Simulation summary

Crystal, Symmetry, System, Theory, Remark, Volume [Å^3/atom], experiment
Ba4Pt2ZnCuSb4, Imm2, uniaxial [001] strain of -3%, DFT-HSE06, -, 29.7, -
InGa2AlAs4, Pmm2, -0.8% (001) biaxial strain, PET-OMAD-S (machine-learned potential), -, 23.9, -
Zr4CdGa, I422, uniaxial [110] strain of +2%, DFT-HSE06, -, 21.6, -
1T-titanium disulphide, -, uniaxial [11-20] strain of -2%, DFT (LDA), -, 17.1, unstrained TiS2 (P-3m1): volume 18.96 Å³/atom (diffraction)
VMo3Ru4, P-6m2, -, DFT-r2SCAN, -, 14.4, -
Ir6SiGe, I-42m, -, WC, -, 14.0, -
Sn3NO4F3, R3, -, DFT-r2SCAN, -, 17.5, -
FrNS3, R3m, -, DFT-HSE06, -, 33.4, -
spinel zinc gallium oxide, -, external pressure of 1.5 GPa, GFN1-xTB (tight binding), -, 11.5, -
HfTiSe4, P2/m, external pressure of 2 GPa, DFT (LDA), -, 20.7, -
Al5P2AsSb2, I-4m2, -, DFT-PBEsol, -, 24.1, -
Rh4Ni, I4/m, -, SG4, -, 12.9, -
TlCu2InCl6, R-3, external pressure of 1 GPa, PET-OMat-S (machine-learned potential), -, 27.0, -
Ga6N2Sb3As, P1, -, DFT-PBEsol, -, 20.7, -
silicon ditelluride (SiTe2), C2/c, -, rVV10, doubtful: it relaxed to a cell whose proportions differ from the given one's by over 8%, 34.7, -
barium diazenide (BaN2), C2/c, -, PET-OMat-S (machine-learned potential), -, 19.4, "volume 18.39 Å³/atom (295 K, diffraction)"
Cs2ZrBr3Cl3, P1, -, DFT-PBEsol, -, 32.6, -
TiV2CN2, Cm, -, DFT-r2SCAN, -, 9.1, -
Li2BaCaSb2, P-3m1, -, DFT-PBEsol, -, 27.0, -
Li2ThGeS4, P2/m, -, DFT-r2SCAN, -, 21.0, -
Al2AgCu5, P4/mmm, -, r²SCAN+SOC, -, 12.9, -
TlKF2, R-3m, -, DFT-PBEsol, -, 19.7, -
Pb2Sn2HgS5, Cm, -, MACE-MPA-0 (machine-learned potential), -, 26.5, -
MgHgTe2, Pmn21, at 4 GPa, DFT-PBEsol, doubtful: two programs disagree under PBEsol, 31.1, -
thallium monofluoride (TlF), P4/nmm, external pressure of 0.5 GPa, vdW-DF3-opt2, -, 20.8, TlF (P4/nmm) at ambient pressure: volume 21.91 Å³/atom (diffraction)
ScNi2Pb, Fm-3m, -, r²SCAN+rVV10, -, 15.5, -
CdGa2SnAs4, I-42m, -, HISS, -, 25.0, -
Mg2SnGeO6, C2/m, -, DFT-r2SCAN, -, 10.0, -
Rh2AuZn3, Cmmm, -, DFT-HSE06, -, 14.1, -
tantalum monosulfide (TaS), I4_1md, -, PET-MAD-S 1.6 (machine-learned potential), -, 15.3, -
Cd3HgZn2TeSe5, Cm, -, optPBE-vdW, -, 29.2, -
RhZn2Ga, P4/mmm, -, DFT-PBEsol, -, 13.6, -